formula	space group	case	method	mean atomic volume [A^3/atom]	experiment
Na2MgC2O6	R-3	at 2.5 GPa	PET-MAD-S 1.6 (machine-learned potential)	10.0	Na2MgC2O6 (R-3) at ambient pressure: volume = 10.54 Å³/atom (diffraction)